Calculated properties

At the r²SCAN level, the (110) face of pyrochlore Y2Pt2O7 shows an ionisation energy of 4.27 eV.
At the r²SCAN+rVV10 level, defect chalcopyrite cadmium thiogallate (I-4) shows a modulus of elasticity in shear of 23 GPa and a Young's modulus (Y) of 60 GPa.
At the r²SCAN+rVV10 level, InGa2Sb2As (Cmc2_1) shows a magnetic moment per atom of 0.00 μB per atom.
According to r²SCAN, TlErZnS3 (Cmcm) has a formation energy per atom of -1.44 eV atom⁻¹.
At the r²SCAN level, HeTi8O16 (Cm) shows a ρ_calc of 3.82 g/cm^3 and a crystal binding energy relative to isolated atoms of 6.42 eV atom⁻¹.
According to r²SCAN+D4, 1T-TaSe2 (P-3m1) has a volume of 22.5 Å³ per atom. Experimentally, TaSe2 (P63/mmc) has a volume of 21.58 Å³/atom (diffraction).
At the HSE06 level, K2TaNbO6 (P4mm) shows a computed min. direct gap of 3.27 eV, a computed band gap in the presence of spin-orbit coupling of 3.23 eV, a ρ_calc of 5.81 g/cm^3 and a formation energy ΔE_cp relative to the most competing phases of 3 meV atom⁻¹. As measured, KTa0.5Nb0.5O3 (alloy) has a band gap of 3.6 eV.
According to r²SCAN, Zr5CN4 (R-3m) has a ρ_calc of 7.09 g/cm^3, a formation energy ΔE_cp relative to the most competing phases of 14 meV atom⁻¹, a crystal binding energy relative to isolated atoms of 7.29 eV atom⁻¹ and an electronic DOS g(E_F) of 0.17 per eV per atom.